Simulation summary

| Compound | Symmetry | System | experiment | Theory | Remark | Result |
|---|---|---|---|---|---|---|
| Rh₄NiAu | P4/mmm, tetragonal | - | - | PBEsol+SOC | - | density of states N(E) averaged over approximately EF ± 0.2 eV 1.643 states/eV per atom |
| KInS | P21/m | - | - | LDA | doubtful: it relaxed to a cell whose proportions differ from the given one's by over 8% | lowest zone-center optical phonon frequency (negative if imaginary) 56.21 cm⁻¹ |
| ZrInAl₂ | P4/mmm, tetragonal | - | - | PET-OMAD-S (machine-learned potential) | - | V/N 18.4 Å3/atom |
| ordered Sn₀.₁₂₅Ge₀.₂₅Si₀.₆₂₅ | Pmm2, orthorhombic | - | - | PET-OMat-S (machine-learned potential) | - | lowest zone-center optical phonon frequency (negative if imaginary) 69.91 cm⁻¹ |
| BeO | F-43m | - | BeO (bromellite, P63mc): highest zone-centre phonon 1097 cm⁻¹ (Raman) | HSE06 | without LO-TO splitting | maximum zone-center phonon frequency (no LO-TO splitting) 730 cm⁻¹ |
| Zr₃Sn | P6₃/mmc, hexagonal | - | - | HSE06 | - | density of states N(E) averaged over approximately EF ± 0.2 eV 0.652 states/eV per atom |
| ordered ZnS₀.₅Se₀.₅ | P4̄m2, tetragonal | +2.4% biaxial strain in the (001) plane | - | PET-OMAD-S (machine-learned potential) | - | E_strain 5.901 meV atom⁻¹; mean biaxial stress (tension positive) 1.865 GPa |
| ordered AlP₀.₈Sb₀.₂ | R3m, rhombohedral | +0.5% biaxial strain in the (0001) plane | - | r2SCAN | - | V/N 22.3 Å3/atom |
| AgZn₂InS₄ | I4̄2m, tetragonal | - | - | r2SCAN | - | formation energy -0.78 eV per atom |
| ordered Si₀.₅Sn₀.₅ | Imm2, orthorhombic | at 2 GPa | - | r2SCAN | - | d_max from Si to its first coordination shell 2.605 Å; ΔV/V0 -3.157 % |
| ordered Mg₀.₂₅Zn₀.₂₅Cd₀.₅Te₀.₇₅Se₀.₂₅ | Cm, monoclinic | - | - | PBEsol | - | formation energy -0.54 eV per atom |
| Tl₄GeSb₂Te | I4̄2m, tetragonal | - | - | PBEsol | metallic, and in good metals electrons carry most of the heat; the lattice part leaves out scattering by electrons, so may be too high | lowest zone-center optical phonon frequency (negative if imaginary) 18.45 cm⁻¹; κl,avg (300 K) 1.663 W m⁻¹ K⁻¹; κph(300 K) perpendicular to the c axis 1.784 W m⁻¹ K⁻¹; lattice thermal conductivity parallel to c (300 K) 1.420 W m⁻¹ K⁻¹; κl,avg (300 K, no isotope scattering) 1.664 W m⁻¹ K⁻¹ |
| Y₂Sb | P4/nmm, tetragonal | - | - | SevenNet-l3i5 (machine-learned potential) | without LO-TO splitting | maximum zone-center phonon frequency (no LO-TO splitting) 170 cm⁻¹ |
| Sr2SiO4 | Fddd | - | - | r2SCAN+D4 | - | electron effective mass m* 0.43 m_e |
| MgNiCuZn | F4̄3m, cubic | - | - | HSE06 | - | density of states N(E) averaged over approximately EF ± 0.2 eV 0.317 states/eV per atom; average Fermi velocity 10.50 10⁵ m/s; GH 35.55 GPa; E_VRH 95.51 GPa; second-order elastic constant C11 115.2 GPa; second-order elastic constant C12 94.80 GPa |
| ordered Mg₀.₆Zn₀.₄Se₀.₄Te₀.₆ | R3m, rhombohedral | - | - | r2SCAN | without LO-TO splitting | maximum zone-center phonon frequency (no LO-TO splitting) 321 cm⁻¹ |
| Mg2ZnO3 | Immm | +1.2% shear strain between [010] and [100] | - | r2SCAN | - | calculated E_gap 3.62 eV |
| Mg2SSe | R-3m | - | - | PBEsol | without LO-TO splitting | maximum zone-center phonon frequency (no LO-TO splitting) 346 cm⁻¹ |
| TaNb₃PN₃ | Cm, monoclinic | - | - | LDA | - | density of states N(E) averaged over approximately EF ± 0.2 eV 0.064 states/eV per atom |
| Hg₇Se₅Te₂ | R3m, rhombohedral | - | - | r2SCAN | - | mass per unit volume 7.806 g/cm3; mean distance to the closest neighbouring atom 2.696 Å; a-axis lattice constant 4.453 Å; unit-cell edge length c 76.33 Å; average distance from the Hg site to its 4 nearest neighbors 2.728 Å |
| Mo₂Ru | P3̄m1, trigonal | - | - | rev-vdW-DF2 | - | calculated E_gap 0.00 eV |
| AuGaSeS | C2, monoclinic | - | - | r2SCAN+D3(BJ) | - | average electronic part of the relative permittivity 6.794; orientationally averaged refractive index in the long-wavelength limit 2.607 |
| yttrium niobate (YNbO₄) | P2/c, monoclinic | at 7.5 GPa | YNbO4 (monoclinic fergusonite, C2/c) at ambient pressure: band gap 4.55 eV (powder, UV-vis diffuse reflectance) | PBEsol | - | calculated E_gap 3.44 eV |
| La₂NiTe | R3̄m, rhombohedral | on the lattice of La2PtTe | - | r2SCAN | - | density of states N(E) averaged over approximately EF ± 0.2 eV 0.609 states/eV per atom; average Fermi velocity 2.630 10⁵ m/s |
| Sn₂PbSi₅ | P4̄2m, tetragonal | -1.5% uniaxial strain along [001] | - | PET-MAD-S 1.6 (machine-learned potential) | - | V/N 25.9 Å3/atom |
| Pd2Cu2InSn | I4mm | +0.8% biaxial strain in the (110) plane | - | PBEsol | without LO-TO splitting | maximum zone-center phonon frequency (no LO-TO splitting) 209 cm⁻¹ |
| ordered CsK₀.₅Rb₀.₅PtC₂ | Cm, monoclinic | - | - | PBEsol | doubtful | reciprocal of the direction-averaged inverse hole effective mass 0.351 m_e |
| ordered Ta₀.₅Nb₀.₅CoSi₀.₂₅Ge₀.₇₅ | I4̄2m, tetragonal | - | - | PBEsol | - | V/N 14.8 Å3/atom |
| Al₂Ge₄O₁₁ | P1̄, triclinic | on the lattice of Al2Si4O11 | - | rVV10 | without LO-TO splitting | maximum zone-center phonon frequency (no LO-TO splitting) 1082 cm⁻¹ |
| 2H-vanadium disulfide | - | - | - | rVV10 | - | total magnetic moment per atom 0.29 Bohr magnetons per atom |
| Ta₂MoVC₄ | Pmm2, orthorhombic | - | - | r2SCAN | - | calculated E_gap 0.00 eV |
| CdLaPt₂Al₂ | P3̄m1, trigonal | - | - | SevenNet-l3i5 (machine-learned potential) | - | V/N 20.1 Å3/atom |